Computed values

Mn6CAs2 (P-31m), at 10 GPa by optB88-vdW (remark: doubtful) -> magnetic moment per atom 0.12 μ_B/atom
monoclinic Cr$_{2}$O$_{5}$Sr (P2$_{1}$/m), in the unit cell of SrV$_{2}$O$_{5}$ by DFT (PBEsol) -> magnetic moment per atom 0.06 μ_B/atom
Co3PtNi2 (P2/m) by DFT-LDA -> magnetic moment per atom 1.10 μ_B/atom
cubic CrH$_{3}$ (Pm$\bar{3}$m) by DFT (PBEsol) -> magnetic moment per atom 0.49 μ_B/atom
Co2PtPd (P4/nmm) by r2SCAN meta-GGA -> magnetic moment per atom 1.19 μ_B/atom
DyIrAl<sub>2</sub> (#63), on the lattice of DyNiAl2 by r2SCAN meta-GGA -> magnetic moment per atom 1.33 μ_B/atom
LuCo (R-3m) by r2SCAN meta-GGA -> magnetic moment per atom 0.47 μ_B/atom
monoclinic HfSe$_{8}$V$_{2}$Zr (P2/m), at p = 3 GPa by rev-vdW-DF2 -> magnetic moment per atom 0.17 μ_B/atom
rhombohedral Mn$_{2}$S$_{3}$ (R$\bar{3}$c), ε$_{biax}$ = -0.5% in the (0001) plane by HSE06 hybrid DFT -> magnetic moment per atom 0.00 μ_B/atom
YCrO3 (Pnma), +1.6% uniaxial strain along [100], other dimensions held by DFT (PBEsol) (remark: not the ground state) -> magnetic moment per atom 0.60 μ_B/atom
TiIrCoAl (F-43m) by HSE06 hybrid DFT -> magnetic moment per atom 0.25 μ_B/atom
cubic Co$_{7}$Fe (Fm$\bar{3}$m), ε$_{biax}$ = +2% in the (001) plane by DFT (PBEsol) -> magnetic moment per atom 1.72 μ_B/atom
orthorhombic Al$_{6}$Co$_{4}$NiRh (Imm2), ε_[001] = +0.5%, uniaxial by HSE12s -> magnetic moment per atom 0.43 μ_B/atom
trigonal Co$_{3}$Fe$_{3}$Pt$_{4}$ (P3m1) by HSE06 hybrid DFT -> magnetic moment per atom 1.75 μ_B/atom
trigonal Hf$_{4}$SSe$_{9}$V (P3m1) by r2SCAN+D3(BJ) -> magnetic moment per atom 0.07 μ_B/atom
orthorhombic CoSmY (Immm), under biaxial strain of +1% in the (100) plane, other dimensions fixed by DFT (PBEsol) (remark: doubtful) -> magnetic moment per atom 1.99 μ_B/atom
neodymium copper oxide Nd<sub>2</sub>CuO<sub>4</sub> (I4/mmm, no. 139), on the lattice of Dy2CuO4 by r2SCAN meta-GGA -> magnetic moment per atom 0.82 μ_B/atom
C14H24N2NiO15P4 (C2/c), +2% biaxial strain in the (001) plane by HSE06 hybrid DFT -> magnetic moment per atom 0.03 μ_B/atom
BaSrMn4O8 (P-31m) by BEEF-vdW -> magnetic moment per atom 1.14 μ_B/atom
monoclinic Co$_{2}$Fe$_{5}$Ni$_{5}$ (C2/m), under +2.25% shear between [010] and [001] by r2SCAN meta-GGA -> magnetic moment per atom 1.79 μ_B/atom
monoclinic As$_{4}$Nb$_{3}$Te$_{4}$V (C2), at p = 6 GPa by HSE06 hybrid DFT -> magnetic moment per atom 0.19 μ_B/atom
Ti3PbO (Pm-3m) by r2SCAN meta-GGA -> magnetic moment per atom 0.82 μ_B/atom
monoclinic AgCuCe<sub>2</sub>O<sub>2</sub>S<sub>2</sub> (P2<sub>1</sub>/m, monoclinic) by r2SCAN meta-GGA -> magnetic moment per atom 0.22 μ_B/atom
Ta2IrCo3Ni2 (Cmmm) by HSE06 hybrid DFT -> magnetic moment per atom 0.24 μ_B/atom
tetragonal CuF$_{6}$Zr (I4/m) by r2SCAN meta-GGA -> magnetic moment per atom 0.12 μ_B/atom
orthorhombic CaCu$_{3}$O$_{4}$ (Cmmm), ε_[010] = -1%, uniaxial by DFT (PBEsol) -> magnetic moment per atom 0.03 μ_B/atom
Mn2FeAs (F-43m) by DFT-LDA -> magnetic moment per atom 0.74 μ_B/atom
hexagonal Mn$_{6}$SnZn (P$\bar{6}$m2), in the unit cell of Mn$_{6}$ZnGe by BEEF-vdW -> magnetic moment per atom 0.82 μ_B/atom
CoNi3 (I4/mmm) by r2SCAN meta-GGA -> magnetic moment per atom 1.00 μ_B/atom; vs expt.: CoNi3 (alloy, Fm-3m): saturation moment per atom 0.9625 μB (magnetic induction)
orthorhombic FeGa$_{2}$Hf (Cmcm) by DFT (PBEsol) -> magnetic moment per atom 0.27 μ_B/atom
orthorhombic PuSi$_{2}$ (Cmmm) by optB86b-vdW -> magnetic moment per atom 0.00 μ_B/atom
HfTiAu2 (C2/m), +1.2% uniaxial strain along [100] by DFT (PBEsol) -> magnetic moment per atom 0.30 μ_B/atom